DFT results

Within r²SCAN+D3(BJ), P3S3O2 [I4/mmm] is found to have an E_f of -0.16 eV atom⁻¹. Within PBEsol+DMFT, Al1 B4 Mn2 W1 [Pmmm, No. 47] (using the CrMn2AlB4 cell parameters) is found to have a maximum long-time d-shell magnetic moment in the paramagnetic phase of 0.764 μ_B, a largest unscreened (instantaneous) d-shell local moment of 1.954 μ_B and a ratio of the quasiparticle effective mass to the band mass of 1.986. Within MS1, Li4 Lu1 Sc3 Te8 [C2/m, No. 12] (remark: doubtful: it includes the strain energy of another functional's geometry) is found to have an E_f of -1.25 eV atom⁻¹. Bi4 Se7 Si1 [P-3m1, No. 164] (biaxially strained by -4.5% in the (0001) plane) was studied in SCAN0, where its calculated energy band gap equals 1.29 eV. In the lab, unstrained BaIn2O4 (P21/c) shows a volume of 14.68 Å³/atom (diffraction). Within r²SCAN, BaIn2O4 [P21/m] (+1.6% biaxial strain in the (100) plane) is found to have a cell volume per atom of 16.1 Å³/atom. Sc2W2BC2 [P1] (+1.6% biaxial strain in the (001) plane) was studied in r²SCAN, where its calculated energy band gap equals 0.00 eV. Within r²SCAN, Cu2 La1 Lu1 O5 [Cm, No. 8] (+3.6% uniaxial deformation along [010]) is found to have a length of lattice vector a of 12.60 Å, a unit-cell edge length b of 4.092 Å, a lattice parameter c of 4.889 Å, a volumetric mass density of 7.345 g/cm³, an average nearest-neighbor distance of 2.000 Å and a minimum first-shell distance around Lu of 2.200 Å. Within PBEsol+DMFT, ordered Zr0.75Ti0.25Bi [P3m1, No. 156] is found to have a maximum long-time d-shell magnetic moment in the paramagnetic phase of 0.410 μ_B, a largest unscreened (instantaneous) d-shell local moment of 1.745 μ_B and a ratio of the quasiparticle effective mass to the band mass of 1.175. HfZr2S4Se2 [P-3m1] was studied in MACE-MPA-0+D3(BJ) (machine-learned potential), where its elastic stiffness coefficient c44 equals 6.96 GPa and its Poisson's ratio (Hill) equals 0.283. Within r²SCAN+rVV10, Pt1 S2 Se2 Ti1 [P-3m1, No. 164] is found to have an E_f of -0.98 eV atom⁻¹. BaNiPb3 [I4mm] was studied in GGA-PBEsol, where its elastic stiffness coefficient c33 equals 82.50 GPa, its elastic stiffness coefficient c44 equals 20.83 GPa, its Poisson's ratio (Hill) equals 0.306, its longitudinal sound velocity vl (polycrystalline) equals 2.944 km/s, its speed of sound (shear waves, polycrystal) equals 1.557 km/s and its elastic Debye temperature θD equals 172.2 K. Within vdW-DF2, Hf3 Te2 [I4/mmm, No. 139] (+2.25% strain along the [100] axis, no transverse cell relaxation) is found to have a near-Fermi-level density of states (DOS, window half-width ≈ 0.2 eV) of 0.687 states/eV per atom, an energy difference ΔE with respect to the unstrained lattice of 4.558 meV/atom and a uniaxial stress σ (positive in tension) of 2.369 GPa. Cl6 Ni1 Rh1 Tl1 [P-31m, No. 162] was studied in vdW-DF-cx, where its magnetization M equals 0.22 Bohr magnetons per atom. Experiment gives Bi (phase not stated) a band gap of 0.8 eV (monolayer, planar honeycomb bonded to SiC(0001), topologically nontrivial gap). simple cubic Bi was studied in GGA-PBEsol, where its calculated energy band gap equals 0.00 eV. Co5 Y1 [P6/mmm, No. 191] (+1.5% strain along the [11-20] axis, no transverse cell relaxation) was studied in PET-OMat-S (machine-learned potential), where its energy difference ΔE with respect to the unstrained lattice equals 1.750 meV/atom and its uniaxial stress σ (positive in tension) equals 2.666 GPa. Within PBEsol+DMFT, Ba1 Mg1 Ni5 P2 [P4/mmm, No. 123] (+0.5% uniaxial deformation along [110]) is found to have a maximum long-time d-shell magnetic moment in the paramagnetic phase of 0.104 μ_B, a largest unscreened (instantaneous) d-shell local moment of 0.973 μ_B and a ratio of the quasiparticle effective mass to the band mass of 1.373. Ag5 F2 O4 P1 [Amm2, No. 38] was studied in HSE, where its calculated energy band gap equals 1.57 eV. Within GGA-PBEsol, As4 Hf2 Ta3 [Cm, No. 8] is found to have an E_f of -0.58 eV atom⁻¹. Within MACE-MPA-0 (machine-learned potential), Hg2 Pb4 Se1 Te5 [Cm, No. 8] is found to have an E_f of -0.28 eV atom⁻¹. Within r²SCAN, Al1 Ga1 In2 P4 [R3m, No. 160] is found to have a calculated direct band gap of 1.253 eV. Within SOGGA, ordered PbS0.25Se0.75 [Cmmm, No. 65] is found to have an E_f of -0.51 eV atom⁻¹. Within r²SCAN+D3(BJ), Hf2 Nb1 Te6 [P-31m, No. 162] (P-31m site ordering, fraction of unlike pairs = 67%) is found to have a near-Fermi-level density of states (DOS, window half-width ≈ 0.4 eV) of 0.506 states/eV per atom. Ca2BiNbO6 [C2/m] (-2% uniaxial strain along [010]) was studied in GGA-PBEsol, where its calculated direct band gap equals 2.053 eV. Within PET-OMat-S+D3(BJ) (machine-learned potential), C17H10FN3O2 [P-1] (at 4.5 GPa) (remark: without LO-TO splitting) is found to have an ω_max(Γ) of 3267 cm-1. Hf1 Pt2 S6 [C2/m, No. 12] was studied in MACE-MPA-0+D3(BJ) (machine-learned potential) (remark: without LO-TO splitting), where its ω_max(Γ) equals 356 cm-1. Within GGA-PBEsol, CdZnSSe [Pmm2] is found to have an E_f of -0.65 eV atom⁻¹. Ba2 Bi2 F2 Ir1 Rh1 [P-4m2, No. 115] was studied in HSE, where its calculated energy band gap equals 0.00 eV. In2 Nb1 Ru8 Sc5 [P2/m, No. 10] was studied in GGA-PBEsol, where its elastic Debye temperature θD equals 390.3 K. Experimentally, O2 Zr1 (baddeleyite, P21/c) has a formation enthalpy of -258.2 kcal/mol, or -3.732 eV/atom. Within HSE, O2 Zr1 [Pbcn, No. 60] is found to have an E_f of -3.62 eV atom⁻¹. pyrite-type PdSe2 was studied in SG4, where its near-Fermi-level density of states (DOS, window half-width ≈ 0.4 eV) equals 0.561 states/eV per atom. Ge1 Pb4 Te5 [I4, No. 79] was studied in PET-MAD-S 1.6 (machine-learned potential) (remark: without LO-TO splitting), where its ω_max(Γ) equals 142 cm-1. Within HSE, Cl1 F1 H8 P2 [F-43m, No. 216] is found to have an E_f of -0.33 eV atom⁻¹.